{"compound": "CaCoGa4(001) surface", "space_group": "#51", "system": "6.8 Å thick film", "method": "r2SCAN", "electron work function [eV]": 3.20}
{"compound": "Pt2Al3", "space_group": "#164", "system": "sodium atom occupying a platinum lattice site (NaPt), 1/18 substitution", "method": "PBEsol", "remark": "doubtful", "substitution energy [eV]": 4.20}
{"compound": "Na2Li2PtO4", "space_group": "#8", "method": "r2SCAN", "atomic volume [Å³ per atom]": 11.8}
{"compound": "HoTlS2(11-20) surface", "space_group": "#166", "system": "4.0 Å thick film", "method": "CHGNet 0.3.0 (machine-learned potential)", "remark": "not the ground state", "E_surf [J/m^2]": 0.37}
{"compound": "MnTe2S6", "space_group": "C2/m", "system": "sheet, 1 layer", "method": "r2SCAN", "largest on-site spin moment [μB]": 3.030}
{"compound": "Zr2AlC(11-20) surface", "space_group": "#166", "system": "4.9 Å thick film", "method": "HSEsol", "electron work function [eV]": 3.52}
{"compound": "TaMo2Si2C5", "space_group": "#156", "system": "neutral carbon vacancy (VC) (site 4 of 5), 40-atom host supercell", "method": "r2SCAN", "mean outward displacement of first-shell atoms from the defect site [angstrom]": -0.182, "greatest distance moved by any host atom [angstrom]": 0.440}
{"compound": "YAgSeTe", "space_group": "#12", "method": "HSE06", "atomic volume [Å³ per atom]": 27.3}
{"compound": "Au2CuIn2Sn", "space_group": "#115", "system": "cadmium atom occupying an indium lattice site (CdIn) (4-fold site), 1/8 substitution", "method": "r2SCAN", "lattice parameter a [angstrom]": 4.560, "unit-cell edge length c [angstrom]": 6.351, "mean distance between the dopant and its 4 nearest neighbours [angstrom]": 2.750, "ΔV/V (per-atom volumes) [%]": -0.076}
{"compound": "Ba5Nb4O15", "space_group": "P-3m1", "system": "Hf substituting for Nb (3-fold site), 1 in 4", "experiment": "undoped Ba5Nb4O15 (P-3m1): band gap 3.91 eV (powder, diffuse reflectance onset)", "method": "HSE06", "theoretical maximum bandgap in the neighbourhood of the Fermi energy [eV]": 2.898, "theoretical energy gap between occupied and unoccupied states [eV]": 0.000, "total magnetization of the cell [μB]": 1, "largest on-site spin moment [μB]": 0.316}
{"compound": "WCo2Pt", "space_group": "I-4m2", "system": "(100) surface, 3.7 Å film", "method": "SevenNet-l3i5 (machine-learned potential)", "E_surf [J/m^2]": 2.42}
{"compound": "La2Pt4SnSi3", "space_group": "#21", "method": "r2SCAN", "lattice parameter a [angstrom]": 6.155, "lattice parameter b [angstrom]": 6.194, "unit-cell edge length c [angstrom]": 10.15}
{"compound": "RhNi3", "space_group": "#194", "method": "v2-sregTM", "net magnetization [μB per atom]": 0.78}
{"compound": "CoPt4", "space_group": "#87", "method": "PBEsol", "incompressibility [GPa]": 270}
{"compound": "TiTaW2", "space_group": "#99", "system": "neutral hydrogen interstitial (H_{i}), 32-atom host supercell", "method": "PBEsol", "density of electronic states g(E) within roughly 0.4 eV on either side of the Fermi level [states/eV per atom]": 1.018}
{"compound": "CuNb2O6(100) surface", "space_group": "#2", "system": "7.3 Å thick film", "method": "r2SCAN", "remark": "not the ground state", "E_surf [J/m^2]": 0.75}